formula; symmetry; system; method; remark; result; experiment
HfS₂; P6₃mc, hexagonal; -; PET-OMat-S (machine-learned potential); doubtful: it includes the strain energy of another functional's geometry; ΔEf -1.6 eV/atom; -
zinc-blende AlAs; F-43m; -4.5% biaxial strain in the (110) plane, other dimensions held; HSE06@PBE; -; calculated direct band gap 3.264 eV; unstrained AlAs (zincblende, F-43m): smallest direct gap = 3.02 eV (300 K, earlier measurement quoted from literature)
spinel LiTi₂O₄; Fd-3m, cubic; -0.75% biaxial strain in the (001) plane; DFT-PBEsol; -; mean atomic volume 10 Å^3/atom; unstrained LiTi2O4 (Fd-3m): volume = 10.55 Å³/atom (diffraction)
Cd₄HgS₅; Imm2, orthorhombic; -; PET-MAD-S 1.6+D3(BJ) (machine-learned potential); -; ΔEf -0.7 eV/atom; -
wurtzite InN; P6₃mc, hexagonal; -; DFT-r2SCAN; without LO-TO splitting; top zone-centre optical mode 572 cm^-1; InN (F-43m): highest zone-centre phonon = 457 cm⁻¹ (film, Raman scattering)
HgGe₂Br₆; P-3m1, trigonal; -; rVV10; -; "C33 27.78 GPa; C44 5.93 GPa; Hill-averaged Poisson ratio 0.326"; -
In₄P₂NSb; R3m, rhombohedral; +1% biaxial strain in the (0001) plane; DFT-r2SCAN; -; strain perpendicular to the (0001) plane -0.621 %; -
Ba₂FeReO₆; I4/mmm, tetragonal; -; PBE+U; -; ΔEf -2.6 eV/atom; -
LiAuS; Fddd, orthorhombic; -; MACE-MPA-0 (machine-learned potential); -; ΔEf -0.7 eV/atom; -
3C-SiC; F-43m, cubic; -; DFT-PBEsol; -; total energy with respect to the R3m structure 0.41 meV per atom; -
CuFCl; F-43m, cubic; -; DFT-PBEsol; -; "density of electronic states g(E) within roughly 0.2 eV on either side of the Fermi level 2.437 states/eV per atom; mean Fermi velocity ⟨vF⟩ 0.653 10⁵ m/s; highest spin magnetic moment among all atomic sites 0.000 μ_B"; -
Cd₂Zn₂S₃Se; P3m1, trigonal; -1.5% biaxial strain in the (0001) plane; Stillinger-Weber (force field); -; frequency of the lowest Γ-point optical mode (negative values denote imaginary frequencies) 57.26 cm^-1; -
FeVN₂Cl₂; P-6m2, hexagonal; -2% uniaxial strain along [1-100]; rev-vdW-DF2; -; net spin moment 0.7 μB/atom; -
ScGa₂AlN₄; P3m1, trigonal; -; WC; -; ΔEf -1.0 eV/atom; -
SiSn; P6₃/mmc, hexagonal; -; DFT-PBEsol; doubtful: it includes the strain energy of another functional's geometry; total energy with respect to the Cm structure 73.25 meV per atom; -
K2NaAlF6; Fm-3m; +3% biaxial strain in the (110) plane, other dimensions held; DFT-PBEsol; -; "average nearest-neighbor distance 2.088 angstrom; shortest K–neighbor distance in the first coordination shell 2.880 angstrom; maximum first-shell K–neighbour separation r_max 2.973 angstrom"; -
Pb₃HfTi₂O₉; P4mm, tetragonal; -; SevenNet-l3i5 (machine-learned potential); doubtful: it relaxed to a cell whose proportions differ from the given one's by over 8%; frequency of the lowest Γ-point optical mode (negative values denote imaginary frequencies) 20.51 cm^-1; -
Hg₃SSeTe; Imm2, orthorhombic; -; DFT (LDA); -; mean atomic volume 29 Å^3/atom; -
HfGeO4; P-4m2; -; rev-vdW-DF2; -; mean atomic volume 11 Å^3/atom; HfGeO4 (I41/a): volume = 10.34 Å³/atom (diffraction)
hcp Zn; -; +1% uniaxial strain along [0001]; PBE+D3(BJ); -; mean atomic volume 14 Å^3/atom; unstrained Zn (P63/mmc): volume = 15.21 Å³/atom (diffraction)
TiO2; P6222; -; PET-OMat-S (machine-learned potential); -; mean atomic volume 20 Å^3/atom; TiO2 (P42/mnm): volume = 10.41 Å³/atom (diffraction)
Pb₃F₅I; Cmc2₁, orthorhombic; +1.2% shear strain between [010] and [100]; SevenNet-l3i5 (machine-learned potential); doubtful: it relaxed to a cell whose proportions differ from the given one's by over 8%; "energy difference ΔE with respect to the unstrained lattice 0.116 meV per atom; shearing stress 0.136 GPa"; -
Bi₂Sb₄SeTe₈; Cm, monoclinic; +3% biaxial strain in the (100) plane; r2SCAN+D3(BJ); -; calculated energy gap 0.5 eV; -
MgZn₂Se₃; Imm2, orthorhombic; +4.5% uniaxial strain along [001]; HSE06@PBE; -; calculated energy gap 2.5 eV; -